Calculated properties

According to DFT-PBE, the (010) surface of BiSbO4 (Cmmm) (14.9 Å film) has a calculated smallest direct gap of 1.603 eV. According to HSE06@PBE, a (110)-oriented zinc-blende SiGe surface (21.8 Å film with H-terminated surfaces) has a calculated smallest direct gap of 1.473 eV. At the DFT-r2SCAN level, a (110) film of ZnSnSb2 (about 9 Å thick) shows a calculated smallest direct gap of 0.763 eV. At the PBE+D3(BJ) level, a two-dimensional crystal of trigonal MoSeTe (P-3m1) (1-layer-thick film) shows a calculated smallest direct gap of 1.383 eV. At the DFT-PBEsol level, BN (F-43m) shows a calculated smallest direct gap of 8.740 eV. Measurements on BN (hexagonal (layered), P63/mmc) find a smallest direct gap of 6.42 eV (film, 300 K, photocurrent excitation spectroscopy). At the HSE06@PBE level, a two-dimensional crystal of monoclinic WMoS2Se2 (Cm) (2L) shows a calculated smallest direct gap of 2.046 eV. Measurements on WMoS2Se2 (alloy, P63/mmc) find an optical gap of 1.74 eV (nanostructure, UV-Vis absorbance). At the DFT-PBEsol level, a (100)-oriented orthorhombic MgZn2O3 surface (Cmc21) (thickness t = 9.7 Å) shows a calculated smallest direct gap of 1.884 eV. In experiments on MgZn2O3 (alloy, P63mc), the band gap is 3.99 eV (film, optical transmission). According to HSE06@PBE, hexagonal Ca3S2Se (P-6m2) has a calculated smallest direct gap of 3.758 eV. At the DFT (LDA) level, a two-dimensional crystal of orthorhombic Hg2GeO4 (Fddd) (2L) shows a calculated smallest direct gap of 2.667 eV. At the PBE+D3(BJ) level, a (11-20)-oriented rhombohedral Al2PAs surface (R3m) (thickness t = 7.9 Å) shows a calculated smallest direct gap of 1.583 eV. At the DFT-PBE level, rhombohedral In3Ga2P4As (R3m) shows a calculated smallest direct gap of 0.297 eV. According to HSE06@PBE, a (010)-oriented beta-TaNO surface (P21/c) (thickness t = 5.1 Å) has a calculated smallest direct gap of 1.806 eV. Measurements on bulk TaNO (P21/c) find a smallest direct gap of 2.67 eV (powder, optical).